Computed values

At the r²SCAN level, Sn2Cu3Pd3 [R-3m, no. 166] (remark: doubtful: it includes the strain energy of another functional's geometry) shows an E_f of -0.20 eV atom⁻¹.
According to WC, CuS [Fm-3m] (remark: doubtful: it includes the strain energy of another functional's geometry) has an E_f of -0.16 eV atom⁻¹. When CuS (P63/mmc) is measured, the formation enthalpy is -53.1 kJ/mol (298 K).
At the LDA level, SnNiH3 [Cmcm, no. 63] shows an E_f of 0.01 eV atom⁻¹.
According to rev-vdW-DF2, MgPbSSe [P-6m2, no. 187] has an E_f of -0.73 eV atom⁻¹.
According to GGA-PBEsol, Sn3Cu [P63/mmc, no. 194] has an E_f of 0.15 eV atom⁻¹.
According to LDA, Ti2SiC [P-6m2, no. 187] has an E_f of -0.57 eV atom⁻¹.
According to WC, BiSb [Fm-3m, no. 225] (remark: doubtful: it includes the strain energy of another functional's geometry) has an E_f of 0.03 eV atom⁻¹.
According to SevenNet-l3i5 (machine-learned potential), Cu3Ru2 [R-3m, no. 166] has an E_f of 0.15 eV atom⁻¹.
At the PET-MAD-S 1.6 (machine-learned potential) level, AlGa3P2As2 [P3m1, no. 156] shows an E_f of -0.52 eV atom⁻¹.
At the PET-OMat-S (machine-learned potential) level, MgGeN2 [P3m1] shows an E_f of -0.43 eV atom⁻¹.
At the GGA-PBEsol level, WSiGe2 [P-4m2, no. 115] shows an E_f of 0.94 eV atom⁻¹.
At the PW91 level, HfSiO4 [P2, no. 3] (remark: doubtful: it includes the strain energy of another functional's geometry) shows an E_f of -3.13 eV atom⁻¹. Measurements on HfSiO4 (I41/amd) find a formation enthalpy of -2050 kJ/mol, or -3.542 eV/atom (powder, 298 K, drop solution calorimetry).
At the GGA-PBEsol level, Ba4GeSeTe4 [R3m, no. 160] shows an E_f of -1.39 eV atom⁻¹.
At the r2SCAN+D3(BJ) level, In6Se5S [Cm, no. 8] shows an E_f of -0.68 eV atom⁻¹.
At the r2SCAN+rVV10 level, CuGe2SnO5 [P3m1, no. 156] (remark: doubtful: it includes the strain energy of another functional's geometry) shows an E_f of -1.07 eV atom⁻¹.
At the GGA-PBEsol level, YIn3O6 [R3] shows an E_f of -2.14 eV atom⁻¹.
At the PET-MAD-S 1.6 (machine-learned potential) level, MgSiN2 [P3m1] shows an E_f of -1.03 eV atom⁻¹.
At the GGA-PBEsol level, TaLaO4 [Cmmm, no. 65] shows an E_f of -3.08 eV atom⁻¹.
At the LDA level, Zr3Si5C8 [P-4] shows an E_f of -0.01 eV atom⁻¹.
At the rSCAN level, CdRbBr3 [P63mc, no. 186] shows an E_f of -1.52 eV atom⁻¹. When CdRbBr3 (Pnma) is measured, the formation enthalpy is -727 kJ/mol (by solution calorimetry).
At the MACE-MPA-0 (machine-learned potential) level, Bi4Ni [P4/nbm, no. 125] shows an E_f of 0.02 eV atom⁻¹.
At the SevenNet-0 (machine-learned potential) level, Sn2Ag4Na [R-3m, no. 166] shows an E_f of -0.09 eV atom⁻¹.
At the LDA level, InBPAs [R3m] shows an E_f of -0.01 eV atom⁻¹.
According to GGA-PBE, GaLuSrO4 [I4mm, no. 107] has an E_f of -2.65 eV atom⁻¹.
At the GGA-PBEsol level, 2H-CuInO2 [P63/mmc] shows an E_f of -1.19 eV atom⁻¹.
At the GGA-PBE level, RbGaF4 [I-4m2] shows an E_f of -2.67 eV atom⁻¹.
At the GGA-PBE level, Mn3CrTe4 [C2/m, no. 12] shows an E_f of -0.12 eV atom⁻¹.
At the GGA-PBE level, ZrAlN2 [P-3m1] shows an E_f of -1.14 eV atom⁻¹.
According to r²SCAN, Sc2BiLaO6 [P-3m1, no. 164] has an E_f of -3.08 eV atom⁻¹.
At the PET-MAD-S 1.6 (machine-learned potential) level, Ge5HfN8 [Pm, no. 6] shows an E_f of -0.39 eV atom⁻¹.
At the WC level, Al2BiTiO6 [R3, no. 146] (remark: doubtful: it includes the strain energy of another functional's geometry) shows an E_f of -2.47 eV atom⁻¹.
At the r²SCAN level, Al3As2Sb [Cm, no. 8] shows an E_f of -0.48 eV atom⁻¹.